LDA gives In4AsP3 in Pm-3m, No. 221 (uniaxially strained by +2% along [110], zero transverse strain) a calculated band gap of 0.00 eV. HSE06 gives huanzalaite (MgWO4) ((001) in-plane biaxial strain of -1%) a cell volume per atom of 10.8 Å3/atom. Experimentally, unstrained MgWO4 (P2/c) has a volume of 10.98 Å³/atom (diffraction). PET-OMAD-S (machine-learned potential) predicts that Ge3Si2C in I-4m2, No. 119 has a single-crystal elastic constant C44 of 68.14 GPa, a Voigt-Reuss-Hill Poisson ratio ν_VRH of 0.262, an empirical-model Hv of 8.312 GPa, a longitudinal sound speed in the polycrystalline material of 6.205 km s⁻¹, a vt (polycrystal) of 3.523 km s⁻¹ and a ΘD (elastic) of 446.2 K. PBEsol predicts that magnesium cadmium oxide (MgCdO2) in R-3m, No. 166 ((0001) in-plane biaxial strain of +0.8%) has a cell volume per atom of 11.3 Å3/atom. PET-OMAD-S (machine-learned potential) predicts that CaPbC4N4S4 in C2, No. 5 has a cell volume per atom of 17.6 Å3/atom. PBEsol gives the Ta-V-Cr compound Ta2V3Cr in R-3m, No. 166 a minimum optical phonon frequency ω_min at the Γ point (imaginary modes negative) of 164.0 cm⁻¹. PBEsol predicts that zirconium vanadium tungsten silicide (ZrVWSi6) in Fmm2, No. 42 has a density of electronic states g(E) within roughly 0.2 eV on either side of the Fermi level of 0.262 states/eV per atom, a G_VRH of 131.3 GPa, a Young's modulus (Voigt–Reuss–Hill average) of 315.8 GPa, a Voigt-Reuss-Hill Poisson ratio ν_VRH of 0.203, a longitudinal sound speed in the polycrystalline material of 7.362 km s⁻¹ and a vt (polycrystal) of 4.495 km s⁻¹. PBE0-1/3 gives Al2PSb in R3m, No. 160 a calculated band gap of 2.11 eV.